Formula; Space group; System; Theory; Remark; Result; expt.
monoclinic Hg2SeTe; P2; -; SevenNet-l3i5 (machine-learned potential); -; bulk modulus B 8 GPa; -
NiHgF3; Pm-3m; no spin; LDA; -; theoretical energy band gap 0.00 eV; -
monoclinic tin zinc oxide Sn5ZnO6; Cm; -; PBEsol; -; atomic volume 18.3 Å^3/atom; -
NbMoRuCo; Pmmm; +0.5% biaxial strain in the (100) plane; LDA; -; "mean density of states in a window of roughly ±0.2 eV centred on E_F 1.030 states/eV per atom; average Fermi velocity 4.627 10⁵ m/s; strain-induced change in total energy 0.574 meV atom⁻¹; average in-plane normal stress (+ tensile, − compressive) 1.402 GPa"; -
monoclinic GeNi4Si3; Pm; -; PBE; doubtful: it includes the strain energy of another functional's geometry; formation energy -0.41 eV/atom; -
Pb4SeSTe2; P4/mmm; -; r²SCAN+rVV10; -; formation energy -0.54 eV/atom; -
monoclinic GeMg2O6Si; Cc; -; PBE; -; atomic volume 11.7 Å^3/atom; -
rhombohedral hafnium niobium oxide HfNbO4; R-3m; -; SevenNet-l3i5 (machine-learned potential); -; atomic volume 10.8 Å^3/atom; -
orthorhombic As2B4PSb; Pmm2; -; GFN1-xTB (tight binding); -; atomic volume 13.5 Å^3/atom; -
rhombohedral lead zirconium titanium oxide Pb2ZrTiO6; R3m; +1% biaxial strain in the (0001) plane; PBE; -; atomic volume 14.1 Å^3/atom; -
monoclinic O10SbTa3; Pm; -; PBEsol; -; harmonic mean of the directional hole effective masses 2.095 m0; -
wurtzite AlN; -; -; PET-OMAD-S (machine-learned potential); -; C44 104.1 GPa; C44 = 118 GPa (hexagonal, single crystal, 298 K)
AgInOS; R3m; -; PBEsol; -; formation energy -0.61 eV/atom; -
cubic BaNiO6SrW; F-43m; +0.8% uniaxial strain along [001]; PET-OMat-S (machine-learned potential); -; "strain-induced change in total energy 0.410 meV atom⁻¹; uniaxial stress (tension positive) 1.197 GPa"; -
cubic Ba6FIn2N; Fm-3m; -2.4% uniaxial strain along [001]; PET-MAD-S 1.6 (machine-learned potential); -; "strain-induced change in total energy 3.008 meV atom⁻¹; uniaxial stress (tension positive) -1.212 GPa"; -
Na2Cr3BiO8; R-3m; -; PBE+U; -; maximum local spin moment 2.940 Bohr magnetons; -
monoclinic GeN4Si2; P21/m; -; PBE; -; theoretical min. direct gap 3.620 eV; -
tetragonal Ta-Nb-Ru compound TaNb2Ru3; P4/mmm; -; SevenNet-0 (machine-learned potential); -; lowest zone-centre optic mode frequency (negative when imaginary) -39.93 cm⁻¹; -
rhombohedral aluminum gallium oxide Al3GaO6; R32; R32 order with 39% unlike pairs; MACE-MPA-0 (machine-learned potential); -; formation energy -2.86 eV/atom; -
wurtzite BeSe; P63mc; -; AM05; -; atomic volume 17.0 Å^3/atom; -
wurtzite SiGe; P63mc; +3.6% biaxial strain in the (0001) plane; r2SCAN; doubtful: the gap is so narrow that the bands may be crossed or inverted; theoretical energy band gap 0.14 eV; Si0.5Ge0.5 (alloy, amorphous): optical gap = 1.45 eV (film, hydrogenated a-Si,Ge:H, about 50 at.% Ge, glow discharge, Tauc plot)
InGa3Al2N6; Cm; -; PBEsol; doubtful: it includes the strain energy of another functional's geometry; formation energy -0.78 eV/atom; -
orthorhombic hafnium titanium oxide HfTi3O8; C222; +1.5% uniaxial strain along [100]; PBEsol; -; "largest Ti–ligand distance in the first coordination shell 2.042 angstrom; mean strain normal to the load axis -0.631 %"; -
rhombohedral BN2Sc; R3m; on the lattice of InBN2; PBE; -; average electron effective mass 1.54 m0; -
1T-HfSe2; P-3m1; at 4 GPa; PBE+D3(BJ); -; lowest zone-centre optic mode frequency (negative when imaginary) 109.2 cm⁻¹; -
LiInBr4; Cmmm; -; SevenNet-0+D3(BJ) (machine-learned potential); -; "arithmetic mean of the Voigt and Reuss shear moduli 9.59 GPa; aggregate Young's modulus Y (VRH) 25.04 GPa; Poisson's ratio (Hill) 0.305"; -
hexagonal gallium phosphide GaP; P63mc; at 10 GPa; PBE0@PBE; -; theoretical min. direct gap 3.195 eV; GaP (P63mc): band gap = 2.19 eV (nanostructure, film, 10 K, photoluminescence excitation)
cubic Rh-Co compound RhCo3; Pm-3m; -; rSCAN; -; "mean density of states in a window of roughly ±0.2 eV centred on E_F 0.796 states/eV per atom; average Fermi velocity 4.030 10⁵ m/s; spin polarisation in the vicinity of the Fermi level -63.73 %; maximum local spin moment 2.055 Bohr magnetons"; -
rhombohedral Mn2SeTe; R3m; no spin; PBEsol; -; atomic volume 19.7 Å^3/atom; -
monoclinic barium strontium titanium oxide BaSrTi2O6; Cm; -; PBE; -; total energy with respect to the P4/mmm structure -6.26 meV atom⁻¹; -
trigonal In2SSe; P-3m1; -; PBE+D3; -; formation energy -0.58 eV/atom; -
trigonal PbSSeZn; P3m1; -3% uniaxial strain along [0001]; LDA; -; atomic volume 22.3 Å^3/atom; -